{"formula": "Hf₄Nb₃Pt", "sg": "Im3̄m", "xc": "r2SCAN", "volume [Å³/atom]": 19}
{"formula": "LiPd₂H", "sg": "P3̄m1", "xc": "r2SCAN", "volume [Å³/atom]": 11}
{"formula": "CsAlH4", "sg": "I41/amd", "xc": "r2SCAN", "volume [Å³/atom]": 19}
{"formula": "ZrCuSi₂", "sg": "P4/nmm", "xc": "r2SCAN+rVV10", "volume [Å³/atom]": 15}
{"formula": "barium magnesium tetrafluoride", "sg": "Cmc2₁", "xc": "r2SCAN+rVV10", "volume [Å³/atom]": 14, "lab value": "volume = 14.50 Å³/atom (200 K, diffraction)"}
{"formula": "LaInSb₂", "sg": "I4₁/amd", "xc": "r2SCAN", "volume [Å³/atom]": 32}
{"formula": "YMgPd₂As₂", "sg": "P6₃/mmc", "xc": "r2SCAN", "volume [Å³/atom]": 18}
{"formula": "K₅CdP", "sg": "P6̄m2", "xc": "r2SCAN", "volume [Å³/atom]": 53}
{"formula": "Ba3BN2I3", "sg": "P21/m", "xc": "r2SCAN+rVV10", "volume [Å³/atom]": 36}
{"formula": "TlBa₂NbO₆", "sg": "R3̄", "xc": "HSE06", "volume [Å³/atom]": 15}
{"formula": "Na₂Li₂Cu₂Se₃", "sg": "Immm", "xc": "HSE06", "volume [Å³/atom]": 19}
{"formula": "ThIrP", "sg": "P6₃/mmc", "xc": "r2SCAN", "volume [Å³/atom]": 20}
{"formula": "RhPdSi", "sg": "P6̄2m", "xc": "PBEsol", "volume [Å³/atom]": 14}
{"formula": "RbSb(CO₃)F₂", "sg": "P1", "xc": "r2SCAN", "volume [Å³/atom]": 18}
{"formula": "Li2PdH4", "sg": "I41/acd", "xc": "r2SCAN+rVV10", "volume [Å³/atom]": 9}
{"formula": "strontium dibromide", "sg": "Pmn2₁", "xc": "r2SCAN", "volume [Å³/atom]": 35, "lab value": "SrBr2 (P4/n): volume = 32.22 Å³/atom (diffraction)"}
{"formula": "Sr₂OI₂", "sg": "Ibam", "xc": "r2SCAN+rVV10", "volume [Å³/atom]": 31, "lab value": "volume = 31.09 Å³/atom (173 K, diffraction)"}
{"formula": "Tl₂GeCl₄", "sg": "Aea2", "xc": "r2SCAN+rVV10", "volume [Å³/atom]": 29}
{"formula": "LuNbC₂", "sg": "R3̄m", "xc": "r2SCAN", "volume [Å³/atom]": 13}
{"formula": "NaGaSe₂", "sg": "I4̄2d", "xc": "r2SCAN", "volume [Å³/atom]": 26}
{"formula": "ordered Na₀.₂₅Li₀.₇₅I", "sg": "Pmn2₁", "xc": "r2SCAN+rVV10", "volume [Å³/atom]": 34}
{"formula": "WSi2N4", "sg": "P63/mmc", "xc": "r2SCAN", "volume [Å³/atom]": 10}
{"formula": "LaAsTe", "sg": "P2₁/m", "xc": "r2SCAN+D4", "volume [Å³/atom]": 29, "lab value": "LaAsTe (Pnma): volume = 28.05 Å³/atom (153 K, diffraction)"}
{"formula": "ScHfNiIr₅", "sg": "P4/mmm", "xc": "r2SCAN", "volume [Å³/atom]": 15}